Calculated properties

Ca2NbSnO6 (I4/m) by DFT-PBEsol → density of states N(E) averaged over approximately EF ± 0.2 eV 0.314 states/eV per atom
Al₂CdSe₂Te₂ (C2), -3% biaxial strain in the (001) plane by PW91 → effective mass of electrons 0.21 m_e
CuHfN₂Na (P-4m2) by DFT-PBEsol → effective mass of electrons 0.29 m_e
Sr2Pt2Cd (Immm) by DFT-r2SCAN → cell volume per atom 25.0 Å³/atom; vs measured: volume 24.86 Å³/atom (293 K, diffraction)
Ba₃O₉Sn₂Zr (P4/mmm) by DFT-PBE → density 6.630 g/cm³, average nearest-neighbor distance ⟨dNN⟩ 2.263 Å, a-axis lattice constant 4.204 Å, cell parameter along the c axis 12.54 Å, average nearest-neighbor distance at the 5-coordinate Sn site 2.093 Å
In₂O₃ (P-4m2), on the lattice of Gd2O3 by DFT-PBEsol → average nearest-neighbor distance ⟨dNN⟩ 2.263 Å, average nearest-neighbor distance at the 6-coordinate In site 2.304 Å
MoO₆W, nanosheet by HSEsol (remark: doubtful) → VBM depth below vacuum 9.99 eV
Ca3PtNi6B2 (R-3m) by DFT-PBE → largest on-site spin moment 0.000 μ_B
Al₂CuPt (P2/m), +3% biaxial strain in the (001) plane, other dimensions held by EAM (force field) (remark: doubtful: it relaxed to a cell whose proportions differ from the given one's by over 8%) → strain-induced change in total energy 25.01 meV atom⁻¹, average in-plane stress (σxx + σyy)/2 (tensile > 0) 8.379 GPa
GeS₃Se₃Sn₂ (Cm), on the lattice of ZrSn2S3Se3 by r2SCAN+rVV10 → average nearest-neighbor distance ⟨dNN⟩ 2.575 Å, average nearest-neighbor distance at the 6-coordinate Ge site 2.548 Å
CaO₃Ti (I4/mcm), on the lattice of SrTiO3 by DFT-PBE → average nearest-neighbor distance ⟨dNN⟩ 2.096 Å, average nearest-neighbor distance at the 12-coordinate Ca site 2.796 Å
Cl₄Zr (P2/c), +2.4% biaxial strain in the (010) plane by PBE+D3(BJ) → strain-induced change in total energy 1.885 meV atom⁻¹, average in-plane stress (σxx + σyy)/2 (tensile > 0) 0.550 GPa
AsIMg₂ (R3m), -1.5% uniaxial strain along [11-20] by DFT-PBEsol → cell volume per atom 31.1 Å³/atom
MoN₂V (P4/mmm), on the lattice of TiMoN2 by DFT (LDA) → magnetic moment 0.00 Bohr magnetons per atom
SSe₃Sn₄ (P4/mmm), on the lattice of Pb4SSe3 by PET-OMAD-S (machine-learned potential) → min. optical phonon freq. at Γ (imag. as negative) -91.72 cm-1
S₄SeTe₃Zr₄ (R3m) by PET-MAD-S 1.6 (machine-learned potential) (remark: without LO-TO splitting) → maximum zone-center phonon frequency (no LO-TO splitting) 313 cm-1
B₂CoNi₃ (C2), -2.4% biaxial strain in the (100) plane by DFT-PBE → longest center-to-vertex distance in the B coordination polyhedron 2.167 Å, out-of-plane strain ε⊥ for the (100) orientation 2.620 %
Al₃As₃InP (Pm), -1.6% uniaxial strain along [001] by DFT-PBEsol → hole conductivity effective mass (directional harmonic mean) 0.237 m_e, strain-induced change in total energy 1.931 meV atom⁻¹, σ_uniaxial (tensile > 0) -1.579 GPa
CdNa₃ (Fm-3m) by PET-OMat-S (machine-learned potential) → min. optical phonon freq. at Γ (imag. as negative) 66.24 cm-1
Li₂NbO₆V (R3) by SevenNet-0 (machine-learned potential) → B0 88 GPa
Li2Ba2Cd3Sn3 (Cm) by PET-OMAD-S (machine-learned potential) → cell volume per atom 26.5 Å³/atom
CSi₂Sn (R3m), at 8 GPa by rev-vdW-DF2 → density of states N(E) averaged over approximately EF ± 0.2 eV 0.247 states/eV per atom, average Fermi velocity 10.35 10⁵ m/s
LiNbO₃ (R3m) by PET-MAD-S 1.6 (machine-learned potential) → cell volume per atom 12.4 Å³/atom; vs measured: LiNbO3 (R3c): volume 10.63 Å³/atom (293 K, diffraction)
S (P3₁21) by PET-OMAD-S+D3(BJ) (machine-learned potential) (remark: doubtful: it relaxed to a cell whose proportions differ from the given one's by over 8%; without LO-TO splitting) → maximum zone-center phonon frequency (no LO-TO splitting) 427 cm-1; vs measured: S (orthorhombic S8, Fddd): highest zone-centre phonon 470 cm⁻¹ (powder, Raman)